| formula | space group | case | lab value | theory | remark | result |
|---|---|---|---|---|---|---|
| half-Heusler LiBeSb | F-43m | - | - | HSE06+D3 | - | computed direct band gap 2.54 eV; computed SOC-corrected band gap 1.30 eV; density ρ 4.89 g/cm³; energy above the convex hull of competing phases -30 meV atom⁻¹ |
| Ta5MnRu6 | Immm | - | - | DFT-r2SCAN | - | formation energy per atom -0.41 eV/atom |
| rutile (O₂Ti) | - | - | density = 4.2 g/cm³ (rutile), cohesive energy = 458 kcal/mol, or 6.62 eV per atom (rutile) | r2SCAN+rVV10 | - | density ρ 4.28 g/cm³; energy above the convex hull of competing phases 9 meV atom⁻¹; cohesive energy 6.91 eV/atom |
| Hf2Ta2VAlC4 | P63/mmc | - | - | DFT-r2SCAN | - | density ρ 11.08 g/cm³; energy above the convex hull of competing phases 152 meV atom⁻¹; cohesive energy 7.42 eV/atom; density of states at the Fermi energy 0.37 per eV per atom |
| MnFeSi2 | P21 | (10-2) surface | - | DFT-r2SCAN | - | specific surface energy 1.86 J/m2 |
| Tl2ThSe3 | P21/m | - | - | r2SCAN+rVV10 | - | magnetization M 0.00 μB/atom |
| W3MoSe8 | P-6m2 | Ta on Mo's site | - | the study of a defect (r2SCAN+rVV10, against HSE06's band edges) | - | defect formation energy at mid-gap under the most favorable growth conditions -0.47 eV |
| K2NiF4-type Rb2MgF4 | I4/mmm | - | - | TDDFT on the F centre (PBE0, in an embedded cluster) | - | TDDFT mean energy of the F-centre absorption band 3.45 eV; TDDFT transition energy of the lowest F-center sub-band 3.388 eV; TD-DFT splitting of the F-centre absorption band 0.17 eV |
| Cs10AsNS8Cl4 | Imm2 | (110) surface | - | DFT-r2SCAN | perhaps lowered by a distortion | specific surface energy 0.23 J/m2 |
| CaCdPt | Pnma, No. 62 | neutral Ca vacancy defect | - | DFT-r2SCAN | - | ΔM_tot per vacancy 0.00 μB |
| BaSr2O3 | P-3m1 | - | - | DFT-r2SCAN | - | density ρ 5.40 g/cm³; energy above the convex hull of competing phases 20 meV atom⁻¹; cohesive energy 5.24 eV/atom |
| B₃CoMn(131) surface | Cmcm, No. 63 | - | - | RPBE | - | RPBE ΔE_ads(*H) -0.30 eV; E_ads of OH (RPBE) -0.55 eV; RPBE-calculated ΔE_ads(H) − ΔE_ads(OH) 0.25 eV |
| Mo₁₂NiSi₃(001) surface | Pmmm, No. 47 | - | - | DFT-r2SCAN | on the Mo2Si side of (001), with the saddle 0.69 eV below the gas | energy barrier for dissociating gaseous NH₃ on the surface (r²SCAN) 0.00 eV |
| HfTiCN | R3m | (10-14) surface | - | DFT-r2SCAN | on the second side of (10−14), O next to Hf, H to C | r2SCAN energy of H₂O fragments coadsorbed on neighboring sites -1.55 eV |
| BaGe₂O₅ | Cmce, No. 64 | S in an interstitial position | - | r2SCAN, against HSE06's band edges | - | donor transition level below the conduction band minimum 1.52 eV; energy separation between the deepest defect level and the nearest band edge 1.68 eV |
| K₂Te₂Zn | Ibam, No. 72 | - | - | DFT-r2SCAN | - | modulus of rigidity (G) 9 GPa; modulus of elasticity 24 GPa |
| DyGa | Cmcm, No. 63 | - | ordered moment = 9.8 μB (for Dy, give or take 0.2, at 3 K, by neutron diffraction) | DFT-r2SCAN | 4f moments left out | largest site-resolved magnetic moment 0.08 μB; μ_0M 0.06 T; Fermi-level spin polarization magnitude 38 %; min(E_non-FM) − E_FM 8 meV per magnetic atom |
| Au₄Cd₂Na(112) surface | I4/mmm, No. 139 | - | - | DFT-r2SCAN | - | specific surface energy 0.72 J/m2 |
| Sc₄Se₃Tl | Cmmm, No. 65 | - | - | DFT-r2SCAN | - | modulus of rigidity (G) 42 GPa; modulus of elasticity 106 GPa |
| Ag24ReP23S24 | Cm | - | - | DFT-r2SCAN | the magnetic order is undecided | magnetization M 0.03 μB/atom |
| NbTc₂Ti(221) surface | Fm3̄m, No. 225 | - | - | r2SCAN+rVV10 | - | electron work function 4.09 eV |
| Ge₂HoInO₇ | C2, No. 5 | - | - | DFT-HSE06 | - | V/N 13.4 Å³/atom |
| Co₄FeMn₃(102) surface | P4/mmm, No. 123 | - | - | DFT-r2SCAN | - | specific surface energy 2.50 J/m2 |
| C₂F₆O₆S₂Zn | R3̄, No. 148 | - | - | the RPA on parting layers (on PBEsol's orbitals, with r2SCAN+rVV10's spacing and relaxation) | - | exfoliation energy per unit area at the RPA level 4.1 meV/Å² |